1. ZrHO (F-43m): DFT (PBE) atomic volume 10.6 Å^3/atom
2. zinc-blende AlAs (F-43m): PET-OMAD-S (machine-learned potential) atomic volume 22.9 Å^3/atom [observed: volume 22.67 Å³/atom (diffraction)]
3. β-Sn (I41/amd): PET-OMat-S (machine-learned potential) atomic volume 28.5 Å^3/atom [observed: volume 27.05 Å³/atom (diffraction)]
4. TiSiO4 (P2): rigid-ion Morse (force field) atomic volume 15.5 Å^3/atom
5. AlGa4AsSb4 (Cm): LAK atomic volume 29.3 Å^3/atom
6. CsCl-type LiAg: DFT (PBEsol) atomic volume 15.0 Å^3/atom [observed: volume 15.90 Å³/atom (diffraction)]
7. intermetallic RuRh3 (Pm-3m): PET-OMAD-S (machine-learned potential) atomic volume 13.4 Å^3/atom
8. CuInSe2 (P-4m2): r²SCAN+rVV10 atomic volume 24.2 Å^3/atom [observed: CuInSe2 (I-42d): volume 24.30 Å³/atom (293 K, diffraction)]
9. Sc2FeCoO6 (scandium iron cobalt oxide) (R3): DFT (PBEsol) atomic volume 10.3 Å^3/atom
10. TiClF (P63/mmc): DFT-LDA atomic volume 18.2 Å^3/atom
11. CaHgP (calcium mercury phosphide) (P-62m): DFT (PBE) atomic volume 23.2 Å^3/atom
12. RuNiSi4 (ruthenium nickel silicide) (P4/mmm): PET-MAD-S 1.6 (machine-learned potential) atomic volume 13.9 Å^3/atom
13. alpha-Fe: DFT (PBEsol) atomic volume 10.9 Å^3/atom [observed: volume 11.73 Å³/atom (diffraction)]
14. Sn3Ge6SeS5Te3 (P31m): PET-OMAD-S (machine-learned potential) atomic volume 23.4 Å^3/atom
15. W2HfSnS8 (tungsten hafnium tin sulfide) (C2/m): PET-OMAD-S (machine-learned potential) atomic volume 20.7 Å^3/atom
16. monoclinic AlGaO3: DFT (PBE) atomic volume 10.5 Å^3/atom
17. TiMnB (titanium manganese boride) (Fmmm): SevenNet-l3i5 (machine-learned potential) atomic volume 10.1 Å^3/atom
18. YZnAsO (P4/nmm): DFT (PBE) atomic volume 17.5 Å^3/atom
19. ZrGeTe (P4/nmm): MACE-MPA-0 (machine-learned potential) atomic volume 21.6 Å^3/atom [observed: volume 21.42 Å³/atom (diffraction)]
20. low quartz (SiO2): Vashishta (force field) atomic volume 12.6 Å^3/atom [observed: volume 12.56 Å³/atom (diffraction)]
21. H4NF-I: MACE-MPA-0 (machine-learned potential) atomic volume 10.2 Å^3/atom [observed: volume 10.17 Å³/atom (diffraction)]
22. HfWO5 (hafnium tungsten oxide) (Pm): DFT (PBEsol) atomic volume 13.6 Å^3/atom
23. Y3InN4 (Pmmm): WC atomic volume 13.9 Å^3/atom
24. Bi4Se3 (bismuth selenide) (C2/m): GFN1-xTB (tight binding) atomic volume 27.4 Å^3/atom [observed: Bi4Se3 (R-3m): volume 30.08 Å³/atom (diffraction)]
25. PbZrO3 (P4mm): SevenNet-0 (machine-learned potential) atomic volume 15.2 Å^3/atom [observed: PbZrO3 (Pbam): volume 14.27 Å³/atom (100 K, diffraction)]
26. Gd3Sc4InO12 (gadolinium scandium indium oxide) (P3m1): DFT (PBE) atomic volume 12.6 Å^3/atom
27. Co3NiO6 (cobalt nickel oxide) (R3): SevenNet-l3i5 (machine-learned potential) atomic volume 9.1 Å^3/atom
28. Fe3InC (iron indium carbide) (Pm-3m): DFT (PBEsol) atomic volume 11.1 Å^3/atom
29. intermetallic Mg4PdZn (C2/m): PET-OMat-S (machine-learned potential) atomic volume 18.6 Å^3/atom
30. ScGe2SbS5 (P3m1): r²SCAN+rVV10 atomic volume 21.2 Å^3/atom
31. BN (F-43m): PET-OMAD-S (machine-learned potential) atomic volume 5.9 Å^3/atom [observed: volume 5.91 Å³/atom (diffraction)]
32. PdPtGe2 (palladium platinum germanide) (Pmc2_1): MACE-MPA-0 (machine-learned potential) atomic volume 16.6 Å^3/atom